Calculated properties

With r2SCAN, we obtain for Sr-åkermanite (Sr2MgSi2O7) a theoretical band gap of 5.3 eV. Measurements on it find an optical gap of 7.29 eV (powder, 10 K, host exciton peak in synchrotron VUV excitation spectrum).
With r2SCAN+rVV10, we obtain for PbY4Te3 in I4/mmm a theoretical band gap of 0.0 eV.
Calculations on orthorhombic KNaNb2O6 in No. 38 with r2SCAN yield a theoretical band gap of 2.5 eV.
Calculations on NaLiAl3SbTe4 in Imm2 with HSE06 yield a theoretical band gap of 1.9 eV.